At the DFT-PBEsol level, cubic FrCdCl₃ [Pm3̄m, no. 221] (+2.25% [110]/[001] shear strain) (remark: without LO-TO splitting) shows a highest Γ-point phonon frequency of 230 cm⁻¹.
According to PET-OMat-S (machine-learned potential), Cd6S3SeTe2 [C2/m] (remark: without LO-TO splitting) has a highest Γ-point phonon frequency of 203 cm⁻¹.
At the DFT-PBEsol level, tetragonal LaTiPd₂Zn [I4̄m2, no. 119] (remark: without LO-TO splitting) shows a highest Γ-point phonon frequency of 215 cm⁻¹.
At the DFT-r2SCAN level, LiYNiSi [F-43m] (remark: without LO-TO splitting) shows a highest Γ-point phonon frequency of 396 cm⁻¹.
According to DFT-r2SCAN, tetragonal FeCuN [P4/nmm, no. 129] (pressurized to 12 GPa) (remark: without LO-TO splitting) has a highest Γ-point phonon frequency of 565 cm⁻¹.
According to DFT-r2SCAN, rhombohedral ordered Ba₀.₅Ca₀.₅Te [R3̄m, no. 166] (remark: without LO-TO splitting) has a highest Γ-point phonon frequency of 183 cm⁻¹.
At the DFT-PBEsol level, Sr2PdPtSb2 [Pc] (remark: without LO-TO splitting) shows a highest Γ-point phonon frequency of 202 cm⁻¹.
At the DFT-PBEsol level, hexagonal Cr₂InB [P6₃/mmc, no. 194] (constrained to the Cr₂AlB lattice) (remark: without LO-TO splitting) shows a highest Γ-point phonon frequency of 794 cm⁻¹.
At the r2SCAN+rVV10 level, trigonal stannous selenide [P3m1, no. 156] (constrained to the GeSe lattice) (remark: without LO-TO splitting) shows a highest Γ-point phonon frequency of 221 cm⁻¹.
According to DFT-r2SCAN, B4N2AsP [Pm] (at 4.5 GPa) (remark: without LO-TO splitting) has a highest Γ-point phonon frequency of 1025 cm⁻¹.
According to DFT-r2SCAN, monoclinic In₃Ga₃Sb₂P₄ [Cm, no. 8] (remark: without LO-TO splitting) has a highest Γ-point phonon frequency of 343 cm⁻¹.
At the DFT-PBEsol level, rhombohedral Cd₂Pb₂ZnSe₅ [R3m, no. 160] (constrained to the Cd₂Hg₂ZnSe₅ lattice) (remark: without LO-TO splitting) shows a highest Γ-point phonon frequency of 241 cm⁻¹.
According to DFT-HSE06, cubic Ba₃MgO [Pm3̄m, no. 221] (-2% (001) biaxial strain) (remark: without LO-TO splitting) has a highest Γ-point phonon frequency of 147 cm⁻¹.
According to HSE03, RbK4AuP2 [R-3m] (remark: without LO-TO splitting) has a highest Γ-point phonon frequency of 304 cm⁻¹.
According to PET-MAD-S 1.6 (machine-learned potential), rhombohedral CdPbF₆ [R3̄, no. 148] (+3% (0001) biaxial strain) (remark: without LO-TO splitting) has a highest Γ-point phonon frequency of 551 cm⁻¹.
At the PET-OMAD-S (machine-learned potential) level, rhombohedral Hf₂WAl₃ [R3̄m, no. 166] (+3% [0001] uniaxial strain, lateral dimensions fixed) (remark: without LO-TO splitting) shows a highest Γ-point phonon frequency of 477 cm⁻¹.
Experimentally, ZrO2 (tetragonal, P42/nmc) at ambient pressure has a highest zone-centre phonon of 648 cm⁻¹ (powder, Raman spectroscopy). At the DFT-r2SCAN level, t-zirconium(IV) oxide (pressurized to 20 GPa) (remark: without LO-TO splitting) shows a highest Γ-point phonon frequency of 731 cm⁻¹.
At the PET-OMAD-S (machine-learned potential) level, hexagonal Cu₆ZnAl [P6̄m2, no. 187] (remark: without LO-TO splitting) shows a highest Γ-point phonon frequency of 300 cm⁻¹.
At the MACE-MPA-0 (machine-learned potential) level, tetragonal Mg₂YAu₂ [I4/mmm, no. 139] (remark: without LO-TO splitting) shows a highest Γ-point phonon frequency of 307 cm⁻¹.
At the DFT-r2SCAN level, CrB-type VB [Cmcm] (+2.4% biaxial strain in the (100) plane) (remark: without LO-TO splitting) shows a highest Γ-point phonon frequency of 728 cm⁻¹.
According to DFT-r2SCAN, cubic ScZrRh₂ [Fm3̄m, no. 225] (remark: without LO-TO splitting) has a highest Γ-point phonon frequency of 245 cm⁻¹.
At the DFT-PBEsol level, Zr4N [Pm-3m] (remark: without LO-TO splitting) shows a highest Γ-point phonon frequency of 494 cm⁻¹.
According to N12, orthorhombic YScN₂ [Pmmn, no. 59] (remark: without LO-TO splitting) has a highest Γ-point phonon frequency of 574 cm⁻¹.
According to rVV10, NiO2 [P63mc] (-1.5% biaxial strain in the (0001) plane) (remark: doubtful: it relaxed to a cell whose proportions differ from the given one's by over 8%; without LO-TO splitting) has a highest Γ-point phonon frequency of 644 cm⁻¹.
According to PET-OMAD-S (machine-learned potential), In4AlP4Sb [Imm2] (-0.75% uniaxial strain along [010]) (remark: without LO-TO splitting) has a highest Γ-point phonon frequency of 392 cm⁻¹.
At the DFT-PBEsol level, rhombohedral Lu₂RuNi₃ [R3̄m, no. 166] (-2.4% (101̄0) biaxial strain) (remark: without LO-TO splitting) shows a highest Γ-point phonon frequency of 317 cm⁻¹.
According to HISS, tetragonal In₃Ga₂Al₂Sb₇ [I4̄m2, no. 119] (remark: without LO-TO splitting) has a highest Γ-point phonon frequency of 337 cm⁻¹.
According to DFT-HSE06, Cs2ZrCl6 [P-3m1] (remark: without LO-TO splitting) has a highest Γ-point phonon frequency of 320 cm⁻¹.
According to HSE12s, anti-CdI2-type dititanium monoxide (+4.5% [112̄0]/[11̄00] shear strain) (remark: without LO-TO splitting) has a highest Γ-point phonon frequency of 521 cm⁻¹.
According to CAM-B3LYP, monoclinic Ca₂AgAuO₄ [C2/m, no. 12] (remark: without LO-TO splitting) has a highest Γ-point phonon frequency of 601 cm⁻¹.
At the DFT-r2SCAN level, rhombohedral LiSc₂NbO₆ [R3, no. 146] (+4.5% biaxial strain parallel to (0001), zero out-of-plane strain) (remark: without LO-TO splitting) shows a highest Γ-point phonon frequency of 694 cm⁻¹.
According to DFT-PBEsol, NbCu3 [P4/mmm] (remark: without LO-TO splitting) has a highest Γ-point phonon frequency of 253 cm⁻¹.